orthorhombic In3Ir3Zr2HfMg3 [Imm2] by rSCAN (remark: doubtful: it includes the strain energy of another functional's geometry) -> formation energy from the elements -0.6 eV per atom
rhombohedral ordered Ge0.5Si0.5C [R3m], at a pressure of 5 GPa by r2SCAN -> min. optical phonon freq. at Γ (imag. as negative) 169.6 cm-1, κl,avg (300 K) 213.4 W/m·K, lattice thermal conductivity parallel to c (300 K) 153.3 W/m·K, mean phonon thermal conductivity κph at 300 K, excluding phonon-isotope scattering 284.7 W/m·K
In4Al2PSb5 [P3m1] by rVV10 -> volume 33 A^3/atom
rhombohedral PbBrI [R-3m], under biaxial strain of -1% in the (0001) plane by LDA (remark: without LO-TO splitting) -> ω_max(Γ) 144 cm-1
LiCu2VSe2S2 [P2] by HLE16 (remark: doubtful) -> harmonic average of the effective mass of holes over crystal directions 1.066 m_0
InN [F-43m], +2.4% uniaxial strain along [111] by r2SCAN -> volume 16 A^3/atom [experiment: unstrained InN (P63mc): volume = 15.39 Å³/atom (diffraction)]
Ge3Si2C [I-4m2], at 5 GPa by GFN1-xTB (tight binding) -> volume 19 A^3/atom
orthorhombic ordered Hf0.5Zr0.5C [Pmmn] by PBEsol -> calculated Eg 0.0 eV
SnZrCl6 [R-3], +1.6% uniaxial strain along [0001] by PBEsol -> min. optical phonon freq. at Γ (imag. as negative) 49.62 cm-1
monoclinic ordered Hf0.75Ti0.25S2 [C2/m] by r2SCAN -> formation energy from the elements -1.6 eV per atom
tetragonal ordered In0.2Al0.8Sb [I-4m2], under biaxial strain of -0.8% in the (001) plane by HSE06 -> calculated Eg 1.7 eV
monoclinic calcium acetylide-II by PBEsol -> volume 16 A^3/atom [experiment: CaC2 (P-1): volume = 16.32 Å³/atom (diffraction)]